CaMg2N2 (P-3m1), under biaxial strain of -2.4% in the (0001) plane
functional: PBEsol
length of lattice vector a: 3.441 Å
c-axis lattice parameter: 6.140 Å
crystallographic density D_x: 3.077 g/cc
average nearest-neighbor distance: 2.168 Å
shortest Ca–X distance (X in the first shell): 2.558 Å
maximum first-shell Ca–neighbour separation r_max: 2.558 Å
experimental value: unstrained CaMg2N2 (P-3m1): a = 3.54, c = 6.091 Å

vacancy-ordered double perovskite Cs2SnCl6 (Fm-3m), at 1.5 GPa
functional: PBEsol
length of lattice vector a: 10.02 Å
crystallographic density D_x: 3.942 g/cc
average nearest-neighbor distance: 2.687 Å
shortest Cl–X distance (X in the first shell): 2.442 Å
maximum first-shell Cl–neighbour separation r_max: 2.442 Å
volumetric strain: -9.150 %
experimental value: Cs2SnCl6 (K2PtCl6 type (J1_1), Fm-3m) at ambient pressure: a = 10.37 Å

TiSi2C3 (I-4m2), under biaxial strain of +1% in the (001) plane
functional: PBEsol
length of lattice vector a: 3.175 Å
c-axis lattice parameter: 13.46 Å
crystallographic density D_x: 3.429 g/cc
average nearest-neighbor distance: 1.921 Å
shortest C–X distance (X in the first shell): 1.897 Å
maximum first-shell C–neighbour separation r_max: 2.017 Å

BeZnS2 (P3m1), +2% axial strain in the [0001] direction
functional: PBEsol
length of lattice vector a: 3.581 Å
c-axis lattice parameter: 6.078 Å
crystallographic density D_x: 3.408 g/cc
average nearest-neighbor distance: 2.170 Å
shortest Be–X distance (X in the first shell): 2.113 Å
maximum first-shell Be–neighbour separation r_max: 2.175 Å

Al4P3As (R3m)
functional: PBEsol
length of lattice vector a: 3.905 Å
c-axis lattice parameter: 38.27 Å
crystallographic density D_x: 2.718 g/cc
average nearest-neighbor distance: 2.378 Å

cubic SrF2
functional: PBEsol
length of lattice vector a: 5.768 Å
crystallographic density D_x: 4.349 g/cc
average nearest-neighbor distance: 2.497 Å
experimental value: a = 5.78 Å, density = 4.24 g/cm³ (293 K)

rocksalt CaS (Fm-3m), at 2 GPa
functional: PBEsol
length of lattice vector a: 5.575 Å
crystallographic density D_x: 2.766 g/cc
average nearest-neighbor distance: 2.787 Å
shortest Ca–X distance (X in the first shell): 2.787 Å
maximum first-shell Ca–neighbour separation r_max: 2.787 Å
volumetric strain: -3.006 %
experimental value: CaS (Fm-3m) at ambient pressure: a = 5.697 Å; CaS (rock salt, Fm-3m) at ambient pressure: density = 2.602 g/cm³ (298 K, X-ray density)

zincblende CdS, at 1 GPa
functional: PBEsol
length of lattice vector a: 5.787 Å
crystallographic density D_x: 4.950 g/cc
average nearest-neighbor distance: 2.506 Å
shortest S–X distance (X in the first shell): 2.506 Å
maximum first-shell S–neighbour separation r_max: 2.506 Å
volumetric strain: -1.518 %
experimental value: CdS (cubic, F-43m) at ambient pressure: a = 5.832 Å (300 K); CdS (sphalerite, F-43m) at ambient pressure: density = 4838 kg/m³